GGA-PBEsol gives NiAl2O4 [Fd-3m] (+1.5% uniaxial strain along [110]) a calculated energy band gap of 0.00 eV. In the lab, unstrained NiAl2O4 (spinel, Fd-3m) shows an optical gap of 3.34 eV (ceramic, 298 K, UV-Vis absorption).
BLYP predicts that wilkmanite (Ni3Se4) [C2/m] (+4.5% biaxial strain in the (010) plane) has a calculated energy band gap of 0.00 eV. Measurements on unstrained Ni3Se4 (C2/m) find a band gap of 0 eV (metallic, no gap).
PW91 predicts that CdSn$_{3}$O$_{4}$ [Cm, no. 8] (lattice fixed to that of CdZn$_{3}$O$_{4}$) has a calculated energy band gap of 0.29 eV.
GGA-PBEsol gives TiCo2Al [P4/mmm] (-2.4% uniaxial strain along [001], other dimensions held) a calculated energy band gap of 0.00 eV.
HSE06@PBE gives Cs2Ba2Cl5Br [Cmmm] a calculated energy band gap of 5.70 eV.
r2SCANh gives copper scandium oxide [P6$_{3}$/mmc, no. 194] (lattice fixed to that of CuGaO$_{2}$) a calculated energy band gap of 3.16 eV. As measured, unstrained CuScO2 (phase not stated) has a band gap of 3.5 eV.
GW (G0W0@PBE) gives InGaPAs [Pmm2] (-0.5% biaxial strain in the (100) plane) a calculated energy band gap of 0.58 eV.
PBE0 gives aluminium phosphide [P6$_{3}$/mmc, no. 194] (at 3 GPa) a calculated energy band gap of 0.00 eV. In the lab, AlP (F-43m) at ambient pressure shows a band gap of 2.45 eV (300 K, indirect).
vdW-DF-C09 predicts that beta-quartz silicon dioxide has a calculated energy band gap of 5.53 eV. Measurements on SiO2 (phase not stated) find a band gap of 8.8 eV.
HSE gives ordered GaSe$_{0.5}$S$_{0.5}$ [P$\bar{6}$m2, no. 187] a calculated energy band gap of 1.93 eV.
optB88-vdW predicts that TaZrS$_{3}$Te [P3m1, no. 156] has a calculated energy band gap of 0.00 eV.
GGA-PBEsol predicts that MnFe$_{2}$ [C2/m, no. 12] has a calculated energy band gap of 0.00 eV.
GW (G0W0@PBE) predicts that calcium fluoride [Fm$\bar{3}$m, no. 225] has a calculated energy band gap of 10.93 eV. When it is measured, the band gap is 11.8 eV.
GGA-PBEsol predicts that a two-dimensional (2D) nanosheet of HfSSe (lattice fixed to that of PtSSe) has a calculated energy band gap of 0.49 eV.
GGA-PBE predicts that TiVHg [I4mm, no. 107] has a calculated energy band gap of 0.00 eV.
HSE gives Co$_{2}$OS [P$\bar{4}$m2, no. 115] (NM calculation) a calculated energy band gap of 0.00 eV.